We ran HSE06 on Fe on B's site in BN (F-43m) (in its lowest form at each charge) (remark: not checked against measurements) and found that its transition level above valence band (0/-1) is 3.22 eV, its pressure coefficient of the transition level's height above the valence band (0/-1) is 3 meV/GPa and its pressure coefficient of the transition level's depth below the conduction band (0/-1) is 0 meV/GPa.

We ran r2SCAN on the F-H pair (F_O–H_i) in sinoite (disilicon dinitride oxide) (C1 geometry, q = -2) (remark: the structure may be metastable in r2SCAN) and found that its bond length H-Si (at the defect) is 1.561 Å, its bond length F-Si (at the defect) is 1.746 Å and its net spin moment is 0 μB.

We ran ωB97M(2)//PBE0-D3(BJ) on the gas-phase reaction RhI3 + SiH4 → RhHI2 + SiH3I (remark: not checked against measurements; a ground state's spin is unsure) and found that its reaction enthalpy at 298 K is 1.4 kJ/mol.

When CH3NH2 adsorbed on Si-terminated hexagonal MoSi2(10-11) is calculated with r2SCAN+rVV10//rev-vdW-DF2 (remark: the same calculation in rev-vdW-DF2 missed its lab check), the adsorption energy (negative if bound) is -1.44 eV and the formation energy (against CH4(g), NH3(g) and H2(g)) is -0.29 eV.

We ran r2SCAN with half a core hole on an O atom (neighbours Zn at 1.86 Å (which has 4 O), Zn at 1.90 Å (5 O), Zn at 1.92 Å (4 O)) in amorphous InGaZnO_x (In/Ga/Zn molar ratio 1/3/6) (no defects, quench #1, broadening = 1 eV, energy calibrated to expt. ZnO peak) (remark: not checked against measurements; a learned potential made the glass) and found that its peak cross-section of the O K-edge absorption (1st of 3 peaks) is 1.07 Mb, its peak cross-section of the O K-edge absorption (2nd of 3 peaks) is 0.87 Mb and its peak cross-section of the O K-edge absorption (3rd of 3 peaks) is 0.60 Mb.

We ran harmonic transition-state theory on rev-vdW-DF2 on *CH3OH → *CH2OH + *H on Rh(111) predosed with chlorine to 6.0 atoms nm⁻² (supercell area of 1.01 nm²) (remark: this method missed its lab check on clean surfaces' barriers) and found that its log10 of the forward rate constant in s⁻¹ (200 °C) is 5.3, its log10 of the forward rate constant in s⁻¹ (300 °C) is 6.5, its log10 of the forward rate constant in s⁻¹ (400 °C) is 7.4 and its log10 of the backward rate constant in s⁻¹ (300 °C, per site at unit coverages) is 7.9.

When the reaction ZrBr* + F* + SiBr4(g) → ZrBr2* + SiFBr3(g) at a top Zr atom (originally bonded to 6 F) on β-ZrF4(100) slab (1.54 nm² supercell) is calculated with HSE06-D3(BJ)//r2SCAN+rVV10 (remark: not checked against measurements; a state may be metastable), the reaction energy of the ligand's uptake is -0.18 eV.

When an O vacancy in amorphous In-Ga oxide (In:Ga = 3:1) (mean over sites) is calculated with DD-PBE0 (remark: a learned potential made the glass; not checked against measurements; only 10 of 32 sites gave a value; in r2SCAN it would probably ionise first at most sites; a larger cell would probably lower r2SCAN's barrier at most sites), the lowest single-hop barrier (charge 0, the vacancy moves) is 1.96 eV.

When a Ga atom (bonded to 4 O; 2.80 Å from the defect) at interstitial H (charge -1; as H on metal; nearest metals In at 1.9 Å, Ga at 2.0 Å, Ga at 2.1 Å, Ga at 2.8 Å and Zn at 3.4 Å) in amorphous In-Ga-Zn oxide (In:Ga:Zn = 4:2:3) is calculated with HSE06 on r2SCAN geometries (remark: such values missed their lab check; a learned potential made the glass; usually not the lowest form at this charge), the quadrupole coupling C_Q of ⁷¹Ga is 16.8 MHz.

We ran PBEsol on RuSb (Pnma) and found that its lattice constant a is 5.8366 Å, its lattice constant b is 3.8247 Å and its lattice constant c is 6.5008 Å. Experimentally, it has a = 5.961, b = 3.702, c = 6.58 Å (diffraction, on the paper's own axes).

We ran rev-vdW-DF2 on r2SCAN+rVV10 geometries on one Zr atom on free-standing pristine monolayer 1T-TiS2 (remark: the same calculation in r2SCAN+rVV10 missed its lab check) and found that its binding energy (at its deepest site, against the free atom, positive if bound) is 6.90 eV and its energy relative to the free atom (at the transition state for passing through) is -5.33 eV.

When a Mn dopant on a Si site (Mn_Si) in 4H-silicon carbide (Si(h) site, total magnetization 2 μ_B (q = +1) and 3 μ_B (q = 0)) is calculated with HSE06, the mass-weighted displacement ΔQ between the charge states (+1/0) is 0.80 amu^½ Å and the largest displacement of an atom between the charge states (+1/0) is 0.11 Å.

We ran scalar-relativistic ωB97M-V on a single gas-phase pair of neutral N and Zr atoms (lowest state found, referenced to the free atoms) (remark: not checked against measurements) and found that its interaction energy (0.15 Å apart) is 9283.2 eV, its interaction energy (0.2 Å apart) is 5435.6 eV, its interaction energy (0.25 Å apart) is 3498.6 eV, its interaction energy (0.3 Å apart) is 2313.5 eV, its interaction energy (0.35 Å apart) is 1577.3 eV and its interaction energy (0.4 Å apart) is 1109.5 eV.

When a free-standing (100) film of 6 cation layers cut from non-polar orthorhombic (Pbcn) HfO2 (indexed on a 4.9 × 5.7 × 5.2 Å cell, in-plane lattice relaxed, with areas as cut, bare) is calculated with r2SCAN+rVV10 (remark: not checked against measurements), the mean bond length of O bound to 2 cations (at the surface) is 1.96 Å, the mean Bader charge of O bound to 2 cations (at the surface) is -1.22 e, the mean bond length of O bound to 3 cations (at the surface) is 2.08 Å and the mean Bader charge of O bound to 3 cations (at the surface) is -1.30 e.

When MoCl5 adsorbed on bare InP(110) (coverage 0.68 per nm², intact) is calculated with r2SCAN+rVV10 (remark: partly dissociated, with a bond stretched by over 18%), the shortest bond from adsorbate Cl to surface In is 2.54 Å, the shortest bond from adsorbate Mo to surface P is 2.44 Å and the largest change in Mo-Cl bond length on adsorption is 0.442 Å.

We ran r2SCAN on As on O's site in tetragonal BaTiO3 (P4mm) (on the 1b site with 2 Ti neighbours at a mean 2.05 Å) (remark: the perfect host is probably unstable at 0 K; this charge state isn't settled) and found that its distance from the As atom to its nearest neighbour, O (charge +1) is 1.95 Å and its displacement of the As atom from the lattice site (charge +1) is 0.18 Å.

We ran ωB97M-V//PBE0-D3(BJ) on the gas-phase reaction Si(NHtBu)(OMe)3 → Si(OMe)3 + NHtBu (remark: not checked against measurements) and found that its bond dissociation enthalpy at 298 K is 468.8 kJ/mol, its Gibbs energy of reaction at 298 K and 1 bar is 408 kJ/mol, its Gibbs energy of reaction at 500 K and 1 bar is 365 kJ/mol and its Gibbs energy of reaction at 700 K and 1 bar is 322 kJ/mol.

When one CO2 molecule in phosphosilicate glass with one P to eight Si (modelled as Si32P4O74) is calculated with PBE0-D3(BJ) on r2SCAN+rVV10 geometries (remark: not checked against measurements; the glass is a bond-switching model), the solution energy at the lowest site (from the free gas, negative if bound, median over 5 cells) is -0.40 eV.

We ran r2SCAN + Boltzmann transport with a constant mean free path on Ti3O (P-31c) (r2SCAN structure) (remark: not checked against measurements) and found that its transverse orbital magnetoresistance Δρ/ρ (averaged over three axes, with field times mean free path at 100 T nm) is 1.8 %, its transverse orbital magnetoresistance Δρ/ρ (averaged over three axes, with field times mean free path at 1000 T nm) is 46 %, its longitudinal orbital magnetoresistance Δρ/ρ (averaged over three axes, with field times mean free path at 100 T nm) is 0.76 % and its longitudinal orbital magnetoresistance Δρ/ρ (averaged over three axes, with field times mean free path at 1000 T nm) is 14 %.

When the decomposition of surface-bound RuH(PF3)3 to surface-bound RuH(PF3)2 and PF3 on aluminum-terminated RuAl(100) is calculated with RPBE//rev-vdW-DF2 (remark: this method puts whole depositions too far uphill; an adsorbate has partly split), the reaction energy (each species adsorbed separately) is -1.09 eV.

When a surface Si atom (bonded to 3 O, and to Cl of the adsorbate; 1.2 Å below the adsorbate-free surface's top heavy atom) beside reacted Cl2 (split into CH3Cl (with CH3 from the slab, with no bond to the surface) and Cl (on Si)) on amorphous SiO2 with a surface Si-CH3 density of 4.1 nm⁻² (surface coverage 0.69 nm⁻²) is calculated with HSE06 ΔSCF on r2SCAN+rVV10 geometries (remark: its lab check passed, but had no case like this; one small patch, and a learned potential made the glass; other products may be lower), the core-level Si 2p3/2 binding energy (from the vacuum level of the adsorbate-free surface, calibrated to one measured line) is 108.39 eV and the core-level Si 2p3/2 binding-energy shift (relative to the substrate's own line) is 0.28 eV.

When the gas-phase reaction AgCl(OH2) → AgCl + H2O is calculated with a collision-limit estimate on ωB97M-V//PBE0-D3(BJ) (remark: not checked against measurements), the log10 of an upper bound on the high-pressure rate constant in s⁻¹ (200 °C) is 8.6, the log10 of an upper bound on the high-pressure rate constant in s⁻¹ (300 °C) is 10.0 and the log10 of an upper bound on the high-pressure rate constant in s⁻¹ (400 °C) is 10.9.

We ran ωB97X-D3(BJ) on gaseous Fe(C4H6)(CO)2 (name: (butadiene)dicarbonyliron) (remark: a ground state's spin is unsure) and found that its lowest Hirshfeld spin population on one carbonyl ligand is 0.04 and its highest Hirshfeld spin population on one carbonyl ligand is 0.05.

We ran transition-state theory on rev-vdW-DF2//r2SCAN+rVV10 on the reaction Hf(NMe2)4 → Hf(NMe2)3* + NMe2* (Hf(NMe2)4 = tetrakis(dimethylamido)hafnium) at a full inhibitor layer of butylphosphonic acid (bound by BuPO3H2 → PC4H10O3* + ½ H2; 5.4 per nm²) on bare W(110) (1.48 nm² cell, gas at 10 Pa) (remark: not checked against measurements; a structure isn't fully relaxed; a surface atom is drawn up, over an unknown barrier; from a constrained structure, not a true saddle; its electronic state is in doubt; the inhibitors move aside, over an unknown barrier; with estimated vibrations) and found that its log10 of the rate constant of the reaction from the adsorbed state in s⁻¹ (250 °C) is -105.2.

We ran PBEsol on an SnS-type monolayer of SnSe (at +4% strain along the armchair axis with the other axis held, relaxed from a polar start) (remark: not checked against measurements) and found that its 2D stress along the armchair axis (positive if tensile) is 1.06 N/m and its 2D stress along the zigzag axis (positive if tensile) is 0.82 N/m.

When the reaction Hf(NO3)4 → Hf(NO3)3* + NO3* on model native oxide of Mo: a-MoO3, 4.1 OH nm⁻² (surface cell area 1.46 nm²) is calculated with r2SCAN+rVV10 (remark: this method missed its lab check on barriers; a higher saddle may lie on the way; an unconfirmed saddle; one patch of a glass that a learned potential made), the activation barrier (from the adsorbed state) is 1.46 eV and the transition-state energy (relative to the separated reactants) is 0.20 eV.

We ran r2SCAN ΔSCF on a Ge dopant on a Hf site (Ge_Hf) in hafnium silicate (I4_1/amd) (charge -2, atom: Ge with 8 O at 2.23 to 2.46 Å, part of the defect) (remark: such values missed their lab check) and found that its core-level Ge 2p binding-energy shift (relative to Ge on Hf's site at charge 0) is -3.27 eV, its initial-state part of the Ge 2p shift (relative to Ge on Hf's site at charge 0) is -3.54 eV and its final-state (screening) part of the Ge 2p shift (relative to Ge on Hf's site at charge 0) is 0.27 eV.

When a full inhibitor layer of hexanethiol (bound by HexSH → C6H13S* + H*, opening a bond of the surface) on amorphous Si3N4 with 4.3 NH2 and 4.3 NH per nm² (1.16 nm² cell, 2.6 molecules per nm²) is calculated with HSE06-D3(BJ)//r2SCAN+rVV10 (remark: r2SCAN+rVV10 missed its lab check on layers' densities and losses; one patch of a glass that a learned potential made; sensitive to the site; the slab has a lower form; this layer may not form), the mean reaction energy per molecule is -1.25 eV and the reaction energy of putting back the most weakly held molecule is -0.80 eV.

When gaseous AsEt (name: ethylarsenic) is calculated with PBE0-D3(BJ)//ωB97X-D3(BJ) (remark: not checked against measurements), the vertical ionization energy is 8.56 eV, the vertical electron affinity is 0.69 eV, the adiabatic electron affinity is 0.75 eV and the anion vertical detachment energy is 0.74 eV.

When gaseous BiO (name: bismuth monoxide) is calculated with ωB97M-V//ωB97X-D3(BJ), the Bi 6p share of the orbital emptied by vertical ionization is 77 %, the O 2p share of the orbital emptied by vertical ionization is 21 % and the root-mean-square radius of the orbital emptied by vertical ionization is 1.8 Å.

When C on O's site next to interstitial H in monoclinic ZrO2 (P21/c) (charge 0, spin 1/2, on the O site with 3 Zr at a mean 2.09 Å, about C1 symmetry, nucleus: O with 4 Zr at 2.14 to 2.27 Å, 2.63 Å from the atom with the most spin) is calculated with DD-PBE0 on HSE06 geometries (remark: this charge is never the stable one), the isotropic ¹⁷O hyperfine coupling a is -7.91 MHz, the axial ¹⁷O hyperfine coupling b (A∥ = a + 2b) is -4.25 MHz, the quadrupole coupling eQVzz/h of ¹⁷O is -0.72 MHz and the net spin on the atom (in its Voronoi cell) is 0.025 electrons.

We ran optB88-vdW//rev-vdW-DF2 on OH on the Si-terminated (111) surface of NiSi2 (remark: the same calculation in rev-vdW-DF2 missed its lab check) and found that its formation energy (against H2O(g) and H2(g)) is -1.21 eV.